- Zr$_3$O (R$\bar{3}$c, rhombohedral), uniaxial strain ε = +1.5% along [0001]: DFT-PBE unit-cell edge length a 5.634 Å, lattice parameter c 15.86 Å, crystal density 6.619 g/cc, mean nearest-neighbor separation 2.279 Å, shortest center-to-vertex distance in the Zr coordination polyhedron 2.279 Å, maximum first-shell Zr–neighbour separation r$_{max}$ 2.279 Å; vs expt.: unstrained Zr3O (R-3c): a = 5.63, c = 15.592 Å (diffraction)
- Pt$_5$CoSi$_2$Ge (Pm, monoclinic), (001) biaxial strain, ε = -1%: DFT-PBEsol near-Fermi-level density of states (DOS, window half-width ≈ 0.2 eV) 0.546 states/eV per atom, spin polarization near E$_F$ -27.78 %, maximum site-projected spin moment 0.367 Bohr magnetons, strain energy E$_s$ 2.244 meV per atom, average in-plane stress (σ$_{xx}$ + σ$_{yy}$)/2 (tensile > 0) -2.528 GPa
- LuBa$_2$Cu$_3$O$_6$ (P4/mmm, tetragonal), (001) biaxial strain, ε = -1.6%: DFT-r2SCAN (remark: doubtful: the average over energy may be far from the value at the Fermi level itself, and can even change the other way) near-Fermi-level density of states (DOS, window half-width ≈ 0.4 eV) 0.275 states/eV per atom
- Sb (P4/mmm): SCAN volume per atom 29.1 Å³/atom; vs expt.: Sb (R-3m): volume 30.20 Å³/atom (diffraction)